Simulation summary

InCrO2Cl2 (Pmm2), Sn substituting for Cr, 1 in 4 / rev-vdW-DF2 / calculated largest E_g near the Fermi energy: 0.252 eV / calculated E_LUMO − E_HOMO: 0.248 eV
lanthanum yttrium oxide (LaYO3) (P3m1), neutral V_Y, supercell of 30 atoms / PBE / calculated largest E_g near the Fermi energy: 4.089 eV / calculated E_LUMO − E_HOMO: 0.025 eV
ordered Mg0.5Zn0.5O (P3m1), Fe_Zn (site 2 of 3), doped with 11.1% iron / HSE06 (remark: doubtful: the moment doesn't fit the electron count, so bands are partly filled on this k-mesh) / calculated largest E_g near the Fermi energy: 2.539 eV / calculated E_LUMO − E_HOMO: 0.000 eV / total spin moment m_s of the cell: 4.222 μ_B / maximum spin magnetic moment on a single atom: 3.735 μ_B [measured: Mg0.5Zn0.5O (alloy, P63mc): band gap = 4.5 eV (film)]
cadmium mercury sulfide (CdHg5S6) (Pm), Al_Hg (site 3 of 5), doped with 20% aluminum / LAK / calculated largest E_g near the Fermi energy: 0.273 eV / calculated E_LUMO − E_HOMO: 0.000 eV
YScAlN3 (Pm), neutral Al vacancy (6-fold site), 24-atom cell / SCAN / calculated largest E_g near the Fermi energy: 0.479 eV / calculated E_LUMO − E_HOMO: 0.000 eV
silver indium bismuth oxide (Ag3In2BiO6) (C2/m), neutral Bi_i, supercell of 36 atoms / PBEsol / calculated largest E_g near the Fermi energy: 0.868 eV / calculated E_LUMO − E_HOMO: 0.000 eV
Si3Se2O4 (C2) / HSEsol / calculated largest E_g near the Fermi energy: 3.639 eV / calculated E_LUMO − E_HOMO: 3.639 eV
indium gallium aluminum nitride (InGa2Al3N6) (Pm) / HSEsol / calculated largest E_g near the Fermi energy: 3.081 eV / calculated E_LUMO − E_HOMO: 3.081 eV
ordered In0.5Ga0.5N (P-4m2) / r2SCAN / calculated largest E_g near the Fermi energy: 0.710 eV / calculated E_LUMO − E_HOMO: 0.710 eV [measured: In0.5Ga0.5N (alloy, wurtzite, P63mc): band gap = 1.75 eV (film, 295 K, optical absorption)]
Mg4SnSiO8 (F-43m), neutral Sn-on-Mg antisite, 28-atom cell / PBE0@PBE (remark: doubtful) / calculated largest E_g near the Fermi energy: 2.405 eV
WO3 (P-421m), Ta substituting for W, 25% Ta / revTPSS (remark: doubtful: the moment doesn't fit the electron count, so bands are partly filled on this k-mesh) / calculated largest E_g near the Fermi energy: 1.585 eV / calculated E_LUMO − E_HOMO: 0.000 eV [measured: WO3 (P21/c): band gap = 2.7 eV (n-type)]
Sb2Ge3O9, Si_Ge in a sheet, on 1 of 6 sublattice sites / revTPSS / calculated largest E_g near the Fermi energy: 4.346 eV / calculated E_LUMO − E_HOMO: 4.346 eV
germanium nitride (Ge3N4) (I-43d) / LDA / calculated largest E_g near the Fermi energy: 1.820 eV / calculated E_LUMO − E_HOMO: 1.820 eV
indium monotelluride (InTe) (R3m), P_Te (site 2 of 2), on 1 of 14 sublattice sites / r2SCAN+D3(BJ) / calculated largest E_g near the Fermi energy: 0.543 eV / calculated E_LUMO − E_HOMO: 0.000 eV [measured: undoped InTe (tetragonal TlSe-type, I4/mcm): band gap = 0.4 eV (77 K, scanning tunnelling spectroscopy)]
Al6PAs5 (P3m1) / PBEsol+D3(BJ) / calculated largest E_g near the Fermi energy: 1.241 eV / calculated E_LUMO − E_HOMO: 1.241 eV
silver zinc indium selenide (AgZn2InSe4) (P1), Cd_In, on 1 of 4 sublattice sites / r2SCAN / calculated largest E_g near the Fermi energy: 0.546 eV / calculated E_LUMO − E_HOMO: 0.000 eV
scandium aluminate (ScAlO3) (R3c) / r2SCAN / calculated largest E_g near the Fermi energy: 5.266 eV / calculated E_LUMO − E_HOMO: 5.266 eV
ordered Ta0.75Nb0.25NO (Cm), C_N (next to 1 Nb and 1 Ta), doped with 25% carbon / SCAN / calculated largest E_g near the Fermi energy: 0.851 eV / calculated E_LUMO − E_HOMO: 0.301 eV
TiSn3S8 (R-3m) / HSE06 / calculated largest E_g near the Fermi energy: 1.397 eV / calculated E_LUMO − E_HOMO: 1.397 eV
ordered Sc0.5In0.25Al0.25N (P3m1), neutral V_Al, supercell of 32 atoms / PBEsol / calculated largest E_g near the Fermi energy: 1.193 eV / calculated E_LUMO − E_HOMO: 0.000 eV
ordered W0.5Mo0.5S2 (R3m), vanadium replacing Mo, on 1 of 4 sublattice sites / optB86b-vdW / calculated largest E_g near the Fermi energy: 0.696 eV / calculated E_LUMO − E_HOMO: 0.000 eV [measured: W0.5Mo0.5S2 (R3m): band gap = 2.2 eV (nanostructure, 1 layer, 295 K, scanning tunnelling spectroscopy)]
wurtzite silicon carbide, neutral V_Si, supercell of 48 atoms / PBE / calculated largest E_g near the Fermi energy: 1.527 eV / calculated E_LUMO − E_HOMO: 0.000 eV [measured: undoped SiC (2H, P63mc): band gap = 3.33 eV (indirect)]
ordered Sc0.75In0.25N (I4/mmm), Ti_Sc (site 2 of 2), on 1 of 12 sublattice sites / PBEsol / calculated largest E_g near the Fermi energy: 0.453 eV / calculated E_LUMO − E_HOMO: 0.000 eV
hexagonal α-aluminum sulfide, neutral V_S (site 2 of 3), supercell of 30 atoms / PBE / calculated largest E_g near the Fermi energy: 2.282 eV / calculated E_LUMO − E_HOMO: 2.282 eV [measured: undoped Al2S3 (P61): band gap = 4.1 eV]